Crystal, Space group, System, Method, Result, experimental value
W2VReS8, No. 25, -, r2SCAN+D3(BJ), unit-cell edge length a 3.140 Å; lattice parameter b 12.33 Å; cell length c 5.447 Å, -
L12 TiPt3, Pm-3m, "Li substituting for Pt, 1 in 24", DFT-r2SCAN, unit-cell edge length a 3.913 Å; ⟨d⟩ from the doped site to its 12 NNs 2.742 Å; volume change per atom -0.599 %, -
MnFe6Al5, -, "(010)-oriented film, approx. thickness: 12 Å, orientation: {110} (parent cubic basis)", DFT-PBEsol, unit-cell edge length a 3.999 Å; lattice parameter b 5.647 Å; mean nearest-neighbor separation 2.419 Å; vertical distance between the top and bottom atoms 10.42 Å, -
Ag2GaSnSe4, I-4, -, DFT-r2SCAN, unit-cell edge length a 6.085 Å; cell length c 11.87 Å, -
cooperite (PtS), -, -, DFT-r2SCAN, unit-cell edge length a 3.496 Å; cell length c 6.111 Å; crystal density 10.10 g/cm³; mean nearest-neighbor separation 2.322 Å; mean Pt–neighbor distance (4 nearest neighbors) 2.322 Å, "a = 3.47, c = 6.11 Å (X-ray powder diffraction), density = 10.25 g/cm³"
Ta2O5, No. 59, "Sb_Ta, Sb doping level: 12.5%", DFT-HSE06, unit-cell edge length a 3.841 Å; lattice parameter b 13.00 Å; cell length c 3.842 Å; ⟨d⟩ from the doped site to its 6 NNs 1.974 Å; volume change per atom -0.467 %, -
Ni2AuCuSn4, No. 164, "Bi_Sn (next to 3 Cu and 3 Ni), 1 of 16 replaced", DFT-r2SCAN, unit-cell edge length a 4.081 Å; cell length c 10.42 Å; ⟨d⟩ from the doped site to its 6 NNs 2.717 Å; volume change per atom 0.830 %, -
Zn4P6N12O, No. 217, "Ga_Zn, 1 of 8 replaced", DFT-r2SCAN, unit-cell edge length a 8.049 Å; ⟨d⟩ from the doped site to its 4 NNs 2.163 Å; volume change per atom 0.961 %, -
In2Al2PAs3, No. 25, "Ga_In (next to 4 As), 1 of 8 replaced", DFT-r2SCAN, unit-cell edge length a 4.112 Å; lattice parameter b 8.197 Å; cell length c 5.812 Å; ⟨d⟩ from the doped site to its 4 NNs 2.465 Å; volume change per atom -1.354 %, -
Ba2GeP2, No. 14, "Cu_Ge, 1 of 8 replaced", DFT-r2SCAN, unit-cell edge length a 8.614 Å; lattice parameter b 9.590 Å; cell length c 7.532 Å; ⟨d⟩ from the doped site to its 3 NNs 2.336 Å; volume change per atom -0.297 %, -
Hf3ZrS7Te, No. 156, "P_S (site 4 of 7), 1 of 28 replaced", r2SCAN+D3(BJ), unit-cell edge length a 3.670 Å; cell length c 23.92 Å; ⟨d⟩ from the doped site to its 3 NNs 2.558 Å; volume change per atom -0.626 %, -
NaCaClBr2, No. 63, -, DFT-r2SCAN, unit-cell edge length a 4.140 Å; lattice parameter b 13.42 Å; cell length c 10.02 Å, -
V6RhSi, No. 200, -, DFT-r2SCAN, unit-cell edge length a 4.713 Å, -
Sc2Ge2Se5, No. 8, -, DFT-HSE06, unit-cell edge length a 12.41 Å; lattice parameter b 5.522 Å; cell length c 8.797 Å; crystal density 4.879 g/cm³; mean nearest-neighbor separation 2.618 Å; cell angle beta (conventional cell) 134.7 °, -
Ta4Pt5Zn, No. 123, "Pd_Pt (site 1 of 3), Pd doping level: 4%", DFT-r2SCAN, unit-cell edge length a 2.816 Å; cell length c 19.84 Å; ⟨d⟩ from the doped site to its 12 NNs 2.842 Å; volume change per atom -0.136 %, -
SnBi4S7, No. 164, -, r2SCAN+rVV10, unit-cell edge length a 4.027 Å; cell length c 22.05 Å, -
NaCaIrH6, No. 216, -, DFT-r2SCAN, unit-cell edge length a 7.175 Å, a = 7.23 Å (powder diffraction)
Fe5Pt2PdNi2, No. 123, "Co_Pt, Co doping level: 25%", DFT-r2SCAN, unit-cell edge length a 2.659 Å; cell length c 17.85 Å; ⟨d⟩ from the doped site to its 12 NNs 2.614 Å; volume change per atom -1.896 %, -
L12 TaRh3, -, "Bi_Ta, 1 of 8 replaced", DFT-r2SCAN, unit-cell edge length a 3.881 Å; ⟨d⟩ from the doped site to its 12 NNs 2.810 Å; volume change per atom 1.326 %, -
Eu2O2S, No. 164, -, DFT-PBEsol, unit-cell edge length a 3.840 Å; cell length c 6.638 Å, "a = 3.869, c = 6.646 Å (powder, XRD pattern fitting)"
La3GaO, R-3m, "S substituting for O, 1 in 7", DFT-r2SCAN, unit-cell edge length a 7.169 Å; cell length c 8.787 Å; ⟨d⟩ from the doped site to its 6 NNs 2.697 Å; volume change per atom 3.783 %, -
Si, C2/m, "Al substituting for Si (site 1 of 4), 2.08% Al", DFT-r2SCAN, unit-cell edge length a 13.87 Å; lattice parameter b 3.848 Å; cell length c 6.358 Å; ⟨d⟩ from the doped site to its 4 NNs 2.437 Å; volume change per atom 0.480 %, -
Cr4Ru, No. 87, -, DFT-r2SCAN, unit-cell edge length a 6.437 Å; cell length c 2.856 Å; crystal density 8.673 g/cm³; mean nearest-neighbor separation 2.464 Å; shortest interatomic distance d_min 2.442 Å, -
Sr2IrCoSi2, No. 115, -, DFT-r2SCAN, unit-cell edge length a 3.991 Å; cell length c 9.044 Å, -
Ag2HgI4, P-42m, -, DFT-r2SCAN, unit-cell edge length a 6.499 Å; cell length c 6.371 Å, "a = 6.34, c = 6.34 Å (diffraction)"
TaGe2, P3212, -, DFT-r2SCAN, unit-cell edge length a 4.970 Å; cell length c 6.745 Å, -
InCu3O2, No. 64, -, DFT-r2SCAN, unit-cell edge length a 5.898 Å; lattice parameter b 7.305 Å; cell length c 8.830 Å; crystal density 5.892 g/cm³; mean nearest-neighbor separation 1.938 Å; shortest interatomic distance d_min 1.825 Å, -
Pd2In3, No. 164, "Ta_Pd, 1 of 12 replaced", DFT-r2SCAN, unit-cell edge length a 4.589 Å; cell length c 5.552 Å; ⟨d⟩ from the doped site to its 11 NNs 2.915 Å; volume change per atom 1.530 %, -
Nb2W3Si3C8, P3m1, "Ga substituting for Si (site 1 of 3), 16.7% Ga", DFT-r2SCAN, unit-cell edge length a 3.204 Å; cell length c 22.31 Å; volume change per atom 1.284 %, -
β-Y2Si2O7, C2/m, "Hf substituting for Y, 1 in 6", DFT-r2SCAN, unit-cell edge length a 6.885 Å; lattice parameter b 9.027 Å; cell length c 4.644 Å; ⟨d⟩ from the doped site to its 6 NNs 2.177 Å; volume change per atom -1.593 %, -
orthorhombic GeS, Pnma, "Sn substituting for Ge, 1 in 16", r2SCAN+rVV10, unit-cell edge length a 10.65 Å; lattice parameter b 3.622 Å; cell length c 4.443 Å; ⟨d⟩ from the doped site to its 3 NNs 2.631 Å; volume change per atom 1.106 %, -
Ba2Mg3Si4, No. 12, "Al_Mg (site 2 of 3), Al doping level: 8.33%", DFT-r2SCAN, unit-cell edge length a 12.12 Å; lattice parameter b 4.603 Å; cell length c 15.59 Å; ⟨d⟩ from the doped site to its 4 NNs 2.684 Å; volume change per atom -0.834 %, -